DFT results

Sr₈P₅F [P1, #1] by DD-RSH-CAM with spin-orbit coupling => calculated band gap 1.78 eV
MgSc₂O [R3̄m, #166] by DFT-HSE06 => calculated band gap 0.00 eV
CuGe₃S₈F₄₈ [C2/m, #12] by DFT-HSE06 => calculated band gap 1.64 eV
palmierite-type V₂Sr₃O₈ by G0W0 with spin-orbit coupling => calculated band gap 6.15 eV [observed: band gap = 3.45 eV (powder, 295 K, UV-visible diffuse reflectance)]
HoCs₂F₅ [Pnma, #62] by DFT-HSE06 (remark: 4f levels left out) => calculated band gap 8.75 eV
LaSbS₃ [P2₁/c, #14] by DD-r2SCANH with spin-orbit coupling => calculated band gap 2.75 eV
InZnAgTe₃ [C222, #21] by DFT-HSE06 => calculated band gap 1.02 eV
BaTe₂O₆ [Cmcm, #63] by DFT-HSE06 => calculated band gap 3.39 eV
CaGeN [R3̄m, #166] by DFT-HSE06 => calculated band gap 0.11 eV
Mg₄TeSe₂S [P4̄m2, #115] by DFT-HSE06 => calculated band gap 2.81 eV
AlGd₃O₆ [Cmc2₁, #36] by DFT-HSE06 => calculated band gap 5.81 eV
ZrSiSe [P4/nmm] by DFT-r2SCAN => calculated band gap 0.00 eV
Au₂Sr₅O₈ [I4/mmm, #139] by r2SCANh => calculated band gap 2.65 eV
W₂LaLiO₈ [P1̄, #2] by DFT-HSE06 => calculated band gap 5.02 eV
Cu₂Ge₃O₈ [C2/m, #12] by r2SCAN+rVV10 => calculated band gap 1.01 eV
Zr3GeTe3 [R3m] by r2SCAN+rVV10 => calculated band gap 0.00 eV
Mn₆YGe₆ [P6/mmm, #191] by DFT-r2SCAN => calculated band gap 0.00 eV
HfCl₄ [P2/c, #13] by DFT-r2SCAN => calculated band gap 4.50 eV
Ti₇La₂₄SbO₄₈ [Cm, #8] by DFT-HSE06 => calculated band gap 1.71 eV
La₂LiSbO₆ [P2₁/c, #14] by DFT-r2SCAN => calculated band gap 4.93 eV
Bi₄Sb₂S₉ [C2/c, #15] by G0W0 with spin-orbit coupling => calculated band gap 1.69 eV
In₂Ag₂SeS₃ [C2, #5] by DD-RSH-CAM with spin-orbit coupling => calculated band gap 1.76 eV
InHf₃C [Pm3̄m, #221], no spin by DFT-r2SCAN => calculated band gap 0.00 eV
Zr4ZnGa10Al [Pmm2] by r2SCAN+rVV10 => calculated band gap 0.00 eV
CdBeSe2 [Pna21] by evGW0 => calculated band gap 3.38 eV
Ta₂P₄O₁₅ [P2₁, #4] by DD-r2SCANH with spin-orbit coupling => calculated band gap 7.98 eV
CuS₂C₂N₂ [P1̄, #2] by DFT-HSE06 => calculated band gap 2.27 eV [observed: band gap = 1.3 eV (triclinic chain structure, powder, diffuse reflectance)]
HgCu₂Se₃ [Cc, #9] by DFT-HSE06 => calculated band gap 0.00 eV
NaSr2IO6 [P21/c] by DFT-HSE06 => calculated band gap 4.89 eV
ZnLiNaTe₂ [P3m1, #156] by G0W0 with spin-orbit coupling => calculated band gap 2.18 eV
Nb₄In₃Bi₈SbO₂₈ [P2/m, #10], no spin by DFT-HSE06 => calculated band gap 1.71 eV
Ga₂CuAsTe₂ [Cm, #8] by DFT-HSE06 => calculated band gap 0.96 eV